C6H4I2N2O2 (P21/c) by r²SCAN+rVV10 → volume 14 Å³ per atom; vs measured: volume = 14.70 Å³/atom (120 K, diffraction)
double perovskite Cs2NaScCl6 (Fm-3m) by r²SCAN+rVV10 → electron density of states mass 14 m_e, effective density of conduction states at 300 K 1.3e+21 per cm³, distance to the next conduction band 0.00 eV, hole mass 2.3 m_e, hole density of states mass 8.5 m_e, effective density of valence states at 300 K 6.2e+20 per cm³
RbAuTe (rubidium gold telluride) (P6₃/mmc) by r²SCAN+rVV10 → states at the Fermi level per eV per atom of its element (Au 5d) 0.016, states at the Fermi level per eV per atom of its element (Te 5s) 0.00, states at the Fermi level per eV per atom of its element (Te 5p) 0.039
N5 O1 Ti6 (C2/m) by r2SCAN → states at the Fermi level per eV per atom of its element (Ti 3d) 0.85, states at the Fermi level per eV per atom of its element (O 2p) 0.10, states at the Fermi level per eV per atom of its element (N 2p) 0.11
CsRbPd₂O₄ (cesium rubidium palladium oxide) (Amm2) by r2SCAN → spin polarisation of current -100 %
Sc₅Ge₃ (scandium germanide) (I4/mcm) by r2SCAN → formation energy -0.8 eV per atom
Cl1 O4 Pb1 Re1 (C2/m) by r²SCAN+rVV10 → volume 21 Å³ per atom; vs measured: Cl1 O4 Pb1 Re1 (Pmn21): volume = 17.10 Å³/atom (173 K, diffraction)
Eu(SO4)Cl (P21/c) by r2SCAN → mean Bader charge (Eu) 2.18 e, mean Bader charge (S) 4.13 e, mean Bader charge (Cl) -0.64 e, mean Bader charge (O) -1.42 e